Compound	Space group	System	Method	Remark	Result	experiment
β-cristobalite silicon(IV) oxide	I-42d	+1% uniaxial deformation along [001]	PET-OMAD-S+D3(BJ) (machine-learned potential)	-	average volume per atom 14.5 Å3/atom	unstrained SiO2 (P3221): volume 12.58 Å³/atom (298 K, diffraction)
cubic strontium difluoride	Fm-3m	external pressure of 12 GPa	PET-OMAD-S (machine-learned potential)	-	Hill shear modulus 40.08 GPa; E_VRH 108.8 GPa; elastic stiffness c11 182.2 GPa; elastic stiffness c12 99.04 GPa; elastic stiffness c44 39.09 GPa; Poisson's ratio νH in the Hill approximation 0.357	SrF2 (Fm-3m) at ambient pressure: Young's modulus 90 GPa, C12 45 GPa (single crystal), C44 31.7 GPa; SrF2 (cubic, Fm-3m) at ambient pressure: Poisson's ratio 0.29 (polycrystal, 293 K); SrF2 (fluorite, Fm-3m) at ambient pressure: shear modulus 34.95 GPa (298 K, Hill average of single-crystal constants, ultrasonic pulse), C11 123.5 GPa (single crystal, 300 K, ultrasonic)
Ca2AsI	R-3m	-	PET-OMAD-S (machine-learned potential)	-	formation energy from the elements -1.49 eV atom⁻¹	-
CsCl-type AuLu	-	-1.5% (001) biaxial strain	PBE+D3(BJ)	-	electronic density of states near the Fermi level (within about 0.2 eV) 0.482 states/eV per atom; average Fermi velocity 7.054 10⁵ m/s; mean in-plane stress σ∥ (positive = tensile) -2.353 GPa	-
rock salt scandium monophosphide	-	-	PET-OMAD-S (machine-learned potential)	-	Hill shear modulus 60.15 GPa; E_VRH 150.1 GPa; elastic stiffness c11 239.3 GPa; elastic stiffness c12 28.78 GPa; elastic stiffness c44 40.60 GPa; Poisson's ratio νH in the Hill approximation 0.247	-
GaP (gallium monophosphide)	-	-0.75% (001) biaxial strain	GFN1-xTB (tight binding)	-	energy relative to the unstrained structure 0.849 meV per atom; mean in-plane stress σ∥ (positive = tensile) -0.822 GPa	-
MoTa2C3	P-3m1	-	PET-OMat-S (machine-learned potential)	-	formation energy from the elements -0.38 eV atom⁻¹	-
ordered Ba0.5Sr0.5Mg2Sb2	C2/m	-	PBEsol	-	hole effective mass mh* harmonically averaged over directions 0.220 m0; Hill shear modulus 26.16 GPa; E_VRH 64.48 GPa; highest Gamma-point phonon wavenumber of the calculated cell 266.9 cm^-1; energy of mixing ΔE_mix (reference states: BaMg2Sb2 and SrMg2Sb2, both in space group P-3m1) 3.446 meV per atom; Poisson's ratio νH in the Hill approximation 0.232	-
zinc blende ZnO	-	-4.5% uniaxial deformation along [111]	SCAN	-	calculated energy gap 1.03 eV	unstrained ZnO (zinc blende, F-43m): band gap 3.27 eV
ordered Mg0.5Cd0.5Se	R-3m	-	PBEsol	-	average volume per atom 21.4 Å3/atom	-
ordered Hf0.5Ti1.5N	Amm2	-	r²SCAN	-	lowest zone-center optical phonon frequency (negative if imaginary) 65.75 cm^-1	-
CaSSe4	Cmcm	-	MACE-MPA-0 (machine-learned potential)	-	average volume per atom 30.8 Å3/atom	-
rock salt magnesium selenide	Fm-3m	-	WC	-	calculated Eg^dir 2.529 eV	MgSe (zinc blende, F-43m): band gap 4.05 eV (300 K)
zinc blende cadmium(II) selenide	-	-	PBEsol	-	me* 0.05 m0	CdSe (F-43m): electron mass 0.119 m_e (film, doped, 10.5 nm, 4.2 K, cyclotron resonance)
ordered Ga0.5Al0.5N	P4/mmm	-1% uniaxial deformation along [001]	PBEsol	-	average Poisson strain 0.315 %	-
WC-type molybdenum monophosphide	-	external pressure of 16 GPa	r²SCAN	-	basal-plane ρλ 12.44 10⁻¹⁶ Ω m²; (ρλ)_c 8.900 10⁻¹⁶ Ω m²	-
CdF2 (cadmium difluoride)	P42/mnm	-	WC	-	calculated energy gap 2.81 eV	CdF2 (Fm-3m): band gap 8.0 eV (approximate)
ordered Sn0.25Si0.75	P-4m2	-	PBEsol	-	average volume per atom 23.2 Å3/atom	-
BaCd3F8	Pm-3m	-	PBEsol	doubtful	hole effective mass mh* harmonically averaged over directions 2.637 m0	-
ordered Cd0.5Hg0.5S	Cm	-	PET-OMAD-S (machine-learned potential)	-	Hill shear modulus 14.94 GPa; E_VRH 41.36 GPa; highest Gamma-point phonon wavenumber of the calculated cell 290.8 cm^-1; energy of mixing ΔE_mix (reference states: CdS and HgS, both in space group P63mc) 2.732 meV per atom; Poisson's ratio νH in the Hill approximation 0.384; longitudinal wave speed cL in a polycrystal 3.565 km/s	-
AlScIn2N4	R-3m	-	PET-OMAD-S (machine-learned potential)	-	K0 200 GPa	-
anti-NiAs-type niobium(III) nitride	-	+1% (0001) biaxial strain	SevenNet-0 (machine-learned potential)	-	lowest zone-center optical phonon frequency (negative if imaginary) 109.8 cm^-1	-
Ir (iridium)	-	external pressure of 8 GPa	PET-OMAD-S (machine-learned potential)	-	Hill shear modulus 278.1 GPa; E_VRH 683.4 GPa; elastic stiffness c11 726.7 GPa; elastic stiffness c12 265.8 GPa; elastic stiffness c44 315.4 GPa; Poisson's ratio νH in the Hill approximation 0.228	Ir (Fm-3m) at ambient pressure: shear modulus 209 GPa (polycrystal, 298 K), C12 242 GPa (single crystal, 300 K), C44 256 GPa (single crystal, 300 K), Poisson's ratio 0.26; Ir (fcc, Fm-3m) at ambient pressure: Young's modulus 524 GPa, C11 580 GPa (298 K)
ordered Al0.25In0.75P	P-43m	-	PET-OMAD-S (machine-learned potential)	-	energy of mixing ΔE_mix (reference states: InP and AlP, both in space group F-43m) 8.503 meV per atom	-